Q: What does SCAN give for MnCdAl4O8 [F-43m]?
A: The net spin moment is 0.36 μB/atom.

Task: estimate the PBEsol result for intermetallic TiNi3Al4 [I4/mmm, no. 139].
Answer: net spin moment 0.13 μB/atom

Task: estimate the HSE06 result for Ca5MnP4 [Cm] (remark: not the ground state).
Answer: net spin moment 0.50 μB/atom

Q: What does PBEsol give for Ni6Co5Al [Immm]?
A: The net spin moment is 0.91 μB/atom.

Q: What does PBEsol give for MnFeB8 (manganese iron boride) [P2/m, no. 10]?
A: The net spin moment is 0.05 μB/atom.

Q: What does MS-B86bl give for a (100)-oriented intermetallic CoIn5 surface [I4/mcm, no. 140] (3.5 Å thick layer) (remark: doubtful)?
A: The net spin moment is 0.18 μB/atom.

Task: estimate the N12 result for Ba1 Cr1 O7 P2 [P-1, no. 2].
Answer: net spin moment 0.36 μB/atom

Task: estimate the PBEsol result for the (100) facet of SrMnRhGe2 (strontium manganese rhodium germanide) [I-4m2, no. 119] (6.2 Å thick layer).
Answer: net spin moment 0.62 μB/atom

Task: estimate the r2SCAN result for a (10-10) film of Y6MnSn2 (about 14 Å thick (on the ordered crystal's own axes), with Pb for the outermost Sn).
Answer: net spin moment 0.03 μB/atom

Q: What does vdW-DF2 give for RbCrCl3 (rubidium chromium chloride) [C2/c, no. 15] (remark: not the ground state)?
A: The net spin moment is 0.80 μB/atom.

Q: What does HISS give for a (010)-oriented monoclinic EuI2 surface (8.1 Å thick layer)?
A: The net spin moment is 2.33 μB/atom.

Q: What does BEEF-vdW give for intermetallic Pt6Ni5Al [C2/m, no. 12]?
A: The net spin moment is 0.36 μB/atom.

Task: estimate the HSEsol result for the (001) surface of MnNi2 [I41/amd] (16.2 Å film).
Answer: net spin moment 1.77 μB/atom

Task: estimate the HSEsol result for the (010) facet of MnCoAlB2 (manganese cobalt aluminum boride) [Amm2, no. 38] (7.2 Å thick layer).
Answer: net spin moment 0.81 μB/atom

Q: What does PBEsol+SOC give for the (11-20) surface of Na3SmBr6 [R-3] (3.7 Å film)?
A: The net spin moment is 0.50 μB/atom.

Q: What does r2SCAN+rVV10 give for the (11-20) facet of RbMgCrBr6 (rubidium magnesium chromium bromide) [P312, no. 149] (13.3 Å thick layer)?
A: The net spin moment is 0.33 μB/atom.

Q: What does PBEsol give for Co7Cu2Ag [Amm2]?
A: The net spin moment is 1.11 μB/atom.

Task: estimate the MS-PBEl result for intermetallic Fe5Zn [Cmmm, no. 65].
Answer: net spin moment 1.97 μB/atom

Task: estimate the mBEEF result for B2 C1 Ho1 Ni2 [I4/mmm, no. 139].
Answer: net spin moment 0.65 μB/atom
When it is measured, the saturation moment per atom is 1.667 μB (single crystal, in a saturating field, 2 K, SQUID magnetisation).

Task: estimate the LDA result for the (10-10) surface of Mn2Ga2Sn [P-3m1] (11.3 Å film).
Answer: net spin moment 1.18 μB/atom

Task: estimate the PBEsol result for BaCo2O3 (barium cobalt oxide) [P2/m, no. 10] (remark: doubtful: it relaxed to a cell whose proportions differ from the given one's by over 8%).
Answer: net spin moment 0.43 μB/atom

Task: estimate the HSE06 result for a (110)-oriented intermetallic Pt2Ni3 surface [I4/mmm, no. 139] (5.7 Å thick layer) (remark: doubtful: the cells may be in different spin or electronic states, so their differences needn't come from the stated change).
Answer: net spin moment 0.78 μB/atom

Task: estimate the HSE06 result for the (111) surface of Rh3Ni [Pm-3m] (4.3 Å film).
Answer: net spin moment 0.95 μB/atom

Q: What does HISS give for the (11-20) facet of CsNiBr3 (cesium nickel bromide) [P63/mmc, no. 194] (7.4 Å thick layer)?
A: The net spin moment is 0.40 μB/atom.

Task: estimate the r2SCAN result for the (110) facet of NiTaO4 (nickel tantalum oxide) [I41md, no. 109] (9.3 Å thick layer).
Answer: net spin moment 0.17 μB/atom

Q: What does HSE06 give for Mn3Co3Si2 (manganese cobalt silicide) [R3m, no. 160]?
A: The net spin moment is 1.75 μB/atom.

Task: estimate the r2SCAN+rVV10 result for a (100)-oriented intermetallic Co3PtPd2 surface [C2/m, no. 12] (16.4 Å thick layer).
Answer: net spin moment 1.18 μB/atom

Q: What does HSE06 give for a (010)-oriented intermetallic Ca3Co4Ga2 surface [C2/m, no. 12] (8.2 Å thick layer)?
A: The net spin moment is 0.67 μB/atom.

Q: What does r2SCAN give for a (11-20)-oriented As1 C2 Ga1 Mn4 surface [P-6m2, no. 187] (4.4 Å thick layer)?
A: The net spin moment is 1.26 μB/atom.

Task: estimate the PBEsol result for the (001) facet of K2RuBr6 (potassium ruthenium bromide) [C2/m, no. 12] (11.8 Å thick layer).
Answer: net spin moment 0.22 μB/atom

Task: estimate the PBEsol+SOC result for the (010) facet of USi (uranium silicide) [Pnma, no. 62] (5.2 Å thick layer).
Answer: net spin moment 0.68 μB/atom

Task: estimate the HSE06 result for CaCuCl4 [I4/mcm].
Answer: net spin moment 0.17 μB/atom